Zn$_{2}$SeTe (P3m1) by PBE+D3 -> volume per atom 26.4 Å³ per atom
orthorhombic tridymite (SiO2) (C2221), +0.75% biaxial strain in the (001) plane by rigid-ion Morse (force field) -> volume per atom 15.4 Å³ per atom; vs experimental value: unstrained SiO2 (C2221): volume 15.08 Å³/atom (diffraction)
MoSSe (P-6m2), -1.6% biaxial strain in the (0001) plane by GFN1-xTB (tight binding) (remark: doubtful: it relaxed to a cell whose proportions differ from the given one's by over 8%) -> volume per atom 18.5 Å³ per atom
MoPt2Si3 (Pmc21), -0.75% uniaxial strain along [001] by PET-OMat-S (machine-learned potential) -> volume per atom 14.9 Å³ per atom; vs experimental value: unstrained MoPt2Si3 (Pmc21): volume 14.57 Å³/atom (293 K, diffraction)
rock salt hafnium mononitride (Fm-3m), +0.5% biaxial strain in the (001) plane by DFT (PBEsol) -> volume per atom 11.4 Å³ per atom; vs experimental value: unstrained HfN (Fm-3m): volume 11.53 Å³/atom (diffraction)
PbTiBa$_{2}$O$_{6}$ (Fm-3m) by SevenNet-0 (machine-learned potential) -> volume per atom 14.7 Å³ per atom
Ni3Sn2Sb2 (C2/m), -3% uniaxial strain along [001] by DFT-LDA -> volume per atom 17.1 Å³ per atom
ZnBe$_{3}$S$_{2}$Se$_{2}$ (I4/mmm) by DFT (PBE) -> volume per atom 15.0 Å³ per atom
RuSnSr$_{2}$O$_{6}$ (I4/m) by DFT (PBE) -> volume per atom 13.4 Å³ per atom
Se$_{2}$S (C2), -3% biaxial strain in the (001) plane by PBE+D3(BJ) -> volume per atom 22.8 Å³ per atom
B2 RuGa (Pm-3m) by DFT (PBE) -> volume per atom 13.9 Å³ per atom; vs experimental value: volume 13.64 Å³/atom (diffraction)
BaLu2Ta (P-6m2) by DFT (PBEsol) -> volume per atom 27.7 Å³ per atom
RbCsCl$_{8}$ (Pc) by DFT (PBE) (remark: doubtful) -> volume per atom 34.1 Å³ per atom
PbSiGe$_{2}$ (R3m), -2% uniaxial strain along [1-100] by DFT (PBEsol) -> volume per atom 25.8 Å³ per atom
PtCoFe$_{6}$ (P4/mmm), -0.8% biaxial strain in the (100) plane by EAM (force field) -> volume per atom 11.4 Å³ per atom
GaPt$_{2}$ (P-62m) by DFT-LDA -> volume per atom 14.5 Å³ per atom; vs experimental value: GaPt2 (Pmma): volume 14.67 Å³/atom (diffraction)